Compound & Symmetry & System & Functional & Remark & WF [eV] & measured \\
\hline
Sb & - & slab model of the (11$\bar{2}$0) surface, about 11 Å thick, with Ge for the outermost Sb & PBE & - & 4.25 & - \\
Pd$_2$GeSi (100) & P2$_1$ & 9.9 Å film & PBEsol & - & 4.59 & - \\
NiPtV (010) & Imm2 & 3.7 Å film & PBEsol & - & 4.75 & - \\
MoWC$_2$ (10$\bar{1}$0) & P$\bar{3}$m1 & 5.1 Å film & PBEsol & - & 4.80 & - \\
ZrSeTe & P3m1 & 2D form, 5 layers & r2SCAN & doubtful & 4.98 & - \\
Mo$_2$Te$_3$Se & - & 2D form & PBEsol & doubtful & 4.42 & - \\
Pd$_2$PbAs$_2$ (100) & P4/nmm & 4.4 Å film & PBE & - & 4.41 & - \\
TiZrSi$_2$ (010) & Pmc2$_1$ & 5.1 Å film & LDA & - & 4.15 & - \\
marcasite CrSb$_2$ (001) & - & 6.3 Å film & PBE & - & 4.04 & - \\
Pt$_2$Si$_3$ (0001) & P6$_3$/mmc & 18.1 Å film & r2SCAN & - & 4.35 & - \\
Fe2P-type Pt$_2$Ge (10$\bar{1}$0) & P$\bar{6}$2m & 17.8 Å film & PW91 & - & 5.08 & - \\
InAuCuSb & P3m1 & (11-20) surface, 8.6 Å film & PBE & - & 4.47 & - \\
Cu2PdSn & P21/m & (010) surface, 4.4 Å film & r2SCAN & - & 4.56 & - \\
TiAl2 & I41/amd & (001) surface, 12.0 Å film & PBE & - & 4.25 & - \\
MoHfN$_2$ (11$\bar{2}$0) & P$\bar{6}$m2 & 8.9 Å film & PBE & - & 4.01 & - \\
C & R-3m & sheet, 2 layers & rVV10 & - & 4.30 & C (graphene, P63/mmc): work function 4.6 eV (monolayer) \\